[r²SCAN+U] Mg10FeO11 in P-1: mean spins with what they induce (Fe) = 4 μB
[r2SCAN] orthorhombic ScNi5 in No. 65: volume = 11.8 Å³ per atom [lab value: ScNi5 (P6/mmm): volume = 12.34 Å³/atom (diffraction)]
[r2SCAN] trigonal Sc2PtGa3 in No. 156: resistivity times mean free path along worst axis = 27.9 ×10⁻¹⁶ Ω m²
[r²SCAN+U] buergerite (NaFe3Al6Si6O21(BO3)3F): computed least direct gap = 2.80 eV
[r2SCAN] orthorhombic CaCuSn in No. 62: interband ε2 (3 eV) = 10, interband ε2 (5 eV) = 6.2
[r²SCAN+rVV10] BiSn5Te4 in I4/mmm: nearest neighbours (Bi–Sn) = 3.14 Å, nearest neighbours (Sn–Te) = 3.14 Å
[r2SCAN] orthorhombic Y3MgCu3 in No. 63: volume = 21.5 Å³ per atom
[r2SCAN] YNi2B2 in C2/c: states at the Fermi level per eV per atom of its element (Y 4d) = 0.55, states at the Fermi level per eV per atom of its element (Ni 3d) = 0.44, states at the Fermi level per eV per atom of its element (B 2p) = 0.29
[r²SCAN+rVV10] K3AlP2 in P-1: bulk over shear modulus = 2.03, longitudinal sound speed = 4.31 km/s, transverse sound speed = 2.35 km/s, mean sound speed = 2.62 km/s, Debye temperature = 254 K, minimum lattice thermal conductivity = 0.53 W/(m K)
[r²SCAN+rVV10] Ag3Bi8S13 in C2/m: resistivity times mean free path along worst axis = 861 ×10⁻¹⁶ Ω m²
[r2SCAN] rhombohedral Pd3PtAs8 in No. 148: shear modulus = 74.0 GPa, Young's modulus = 186 GPa, Poisson ratio = 0.26, density = 8.46 g/cm³, hydrostatic bulk modulus = 129 GPa, universal anisotropy index = 0.50
[r2SCAN] monoclinic Sc6BTe5 in No. 12: elastic constant (C11) = 111 GPa, elastic constant (C12) = 34.6 GPa, elastic constant (C13) = 37.7 GPa, elastic constant (C22) = 104 GPa, elastic constant (C23) = 35.5 GPa, elastic constant (C33) = 110 GPa
[r2SCAN] tetragonal ScZr3Rh12 in No. 123: reflectance (450 nm) = 54 %, reflectance (550 nm) = 53 %, reflectance (633 nm) = 69 %, reflectance (650 nm) = 69 %
[HSE06] tetragonal YNiIrGe2 in No. 119: sizes of the largest moments within atomic spheres (Ni) = 0.70 μB, sizes of the largest moments within atomic spheres (Ir) = 0.14 μB
[r2SCAN] rhombohedral BaPdPtAl in No. 160: bulk modulus = 65 GPa
[r²SCAN+rVV10] triclinic C6H8N2O3 in No. 2: electron density of states mass = 7.5 m_e, effective density of conduction states at 300 K = 5.2e+20 per cm³, distance to the next conduction band = 0.07 eV, hole mass = 3.8 m_e, hole density of states mass = 5.7 m_e, effective density of valence states at 300 K = 3.4e+20 per cm³